Compound, Space group, System, Theory, Remark, Result, measured
platinum nickel palladium silicide (PtNi3Pd2Si2), "Pm, no. 6", -, DFT (r2SCAN), doubtful: it includes the strain energy of another functional's geometry, formation energy -0.45 eV per atom, -
α-PbO2-type tin dioxide, -, -, optB88-vdW, -, volume 12.6 Å³ per atom, SnO2 (P42/mnm): volume 11.92 Å³/atom (diffraction)
BiScO3, R3c, -, PET-OMat-S (machine-learned potential), -, volume 14.1 Å³ per atom, BiScO3 (C2): volume 13.73 Å³/atom (diffraction)
hafnium niobium oxide (HfNbO4), "R-3m, no. 166", uniaxially strained by +3.6% along [0001], DFT (r2SCAN), -, lattice constant a 3.480 Å; lattice constant c 18.11 Å; density 8.795 g/cm³; mean distance to the nearest neighbour 2.154 Å; shortest distance from Hf to its first shell of neighbours 2.157 Å; longest distance from Hf to its first shell of neighbours 2.252 Å, -
NaLaTi2O6 (sodium lanthanum titanate), "P4/mmm, no. 123", -, DFT-PBEsol, doubtful, hole mass (harmonic mean over directions) 1.223 m_e, -
HfNbGe2O8, "P-4m2, no. 115", -, DFT-PBE, -, density 6.894 g/cm³; mean distance to the nearest neighbour 1.955 Å; lattice constant a 3.489 Å; lattice constant c 10.78 Å; mean distance from the Ge site to its 4 nearest neighbours 1.962 Å, -
titanium tungsten oxide (TiWO5), "I4mm, no. 107", at 20 GPa, DFT-PBEsol, -, lattice constant a 5.129 Å; lattice constant c 7.542 Å; density 5.218 g/cm³; mean distance to the nearest neighbour 1.792 Å; mean distance from the Ti site to its 5 nearest neighbours 1.823 Å, -
lithium lanthanum silver germanide (LiLaAg4Ge4), "P4mm, no. 99", -, DFT (r2SCAN), doubtful: it includes the strain energy of another functional's geometry, formation energy -0.13 eV per atom, -